Calculated properties

BEEF-vdW gives monoclinic O2W an average volume per atom of 11.4 Å3/atom. Experimentally, it has a volume of 11.09 Å³/atom (diffraction).
RPBE gives cubic CeO2 a length of lattice vector a of 5.506 Å. When CeO2 (Fm-3m) is measured, a = 5.411 Å (fluorite, powder, after six TPR/OSC redox cycles, XRD).
RPBE gives cubic GeTe (Fm-3m) (remark: of the electrons alone, at long wavelengths) a refractive index of 8.31 and a birefringence of 0.000. In the lab, GeTe (distorted rock-salt, R3m) shows a refractive index of 6 (electronic part, low-frequency (long-wavelength) limit).
rev-vdW-DF2 predicts that chalcopyrite As2CdGe (I-42d) has an elastic constant C33 of 72.3 GPa, an elastic constant C44 of 36.8 GPa and an elastic constant C66 of 35.3 GPa. When it is measured, the C33 is 86.6 GPa (single crystal), the C44 is 43.2 GPa (single crystal) and the C66 is 42.3 GPa (single crystal).